r2SCAN+rVV10 gives Mn2Rh in No. 63 a heat of formation of -0.39 eV atom⁻¹.
r2SCAN, at 300 K with vibrations predicts that Hf4CO in No. 14 has an equilibrium volume at 300 K (r2SCAN + phonons) of 15.84 A^3/atom.
DFT (PBEsol) predicts that Sc4HfN4 in No. 166 has an incompressibility of 164 GPa.
r2SCAN meta-GGA gives the (311) surface of HgAl2S4 in Fd-3m (another cut) an E_surf of 0.59 J m⁻².
r2SCAN meta-GGA gives YFe10Si2 in No. 12 an area-averaged γ of the equilibrium crystal shape (ECS) of 2.083 J m⁻², a relative area of the most exposed facet family in the Wulff construction of 27 %, a flatness of the Wulff polyhedron of 1.01, an elongation of the equilibrium morphology of 1.04, a sphericity of the equilibrium crystal shape of 0.96 and a formation energy ΔE_f for a 5 nm crystallite of 0.026 eV atom⁻¹.
r2SCAN meta-GGA predicts that a neutral Cu vacancy in Cu2TiTe3 in C2/m (Cu-rich) has an E_form of 0.24 eV.
derived from HSE06, and from the study of doping limits (r2SCAN, against HSE06's band edges) predicts that In2Ga3As3S3 in No. 25 has an energy difference between the n-type and p-type doping limits of 1.07 eV.
r2SCAN+U gives huntite-type NdFe3(BO3)4 a volume per atom of 10.2 A^3/atom. Experiment gives NdFe3(BO3)4 (R32) a volume of 10.07 Å³/atom (diffraction).